At the GGA-PBEsol level, zinc blende ZnSe (F-43m, cubic) (under 0.5 GPa) shows a bulk modulus B0 of 68 GPa. As measured, ZnSe (F-43m) at ambient pressure has a bulk modulus of 64 GPa.
According to GGA-PBEsol, SrGaSiH (P3m1) (+2% biaxial strain in the (0001) plane) has a bulk modulus B0 of 48 GPa.
At the MACE-MPA-0 (machine-learned potential) level, TiSiC2 (R3m) shows a bulk modulus B0 of 158 GPa.
According to GGA-PBEsol, rock salt NbC has a bulk modulus B0 of 322 GPa. When NbC (Fm-3m) is measured, the bulk modulus is 300 GPa (ultrasonic).
According to GGA-PBEsol, AlB₃N₄ (P-4m2, tetragonal) (-1.5% isotropic strain within the (100) plane) has a bulk modulus B0 of 353 GPa.
According to PET-MAD-S 1.6 (machine-learned potential), TiNbB (P3m1) has a bulk modulus B0 of 142 GPa.
At the PET-OMat-S (machine-learned potential) level, YLiGe (P6₃mc, hexagonal) shows a bulk modulus B0 of 62 GPa.
According to GGA-PBEsol, hcp Re (P6₃/mmc, hexagonal) has a bulk modulus B0 of 394 GPa. Measurements on Re (P63/mmc) find a bulk modulus of 360 GPa (hexagonal close-packed, ultrasonic).
According to PET-OMAD-S (machine-learned potential), ZnSiN₂ (R-3m, rhombohedral) has a bulk modulus B0 of 259 GPa.
According to GGA-PBEsol, B1 YN has a bulk modulus B0 of 171 GPa.
At the GGA-PBEsol level, CaCu₂Si₂ (I4/mmm, tetragonal) shows a bulk modulus B0 of 102 GPa. In the lab, it shows a bulk modulus of 93 GPa.
At the GGA-PBEsol level, RbO (P6₃/mmc, hexagonal) shows a bulk modulus B0 of 28 GPa.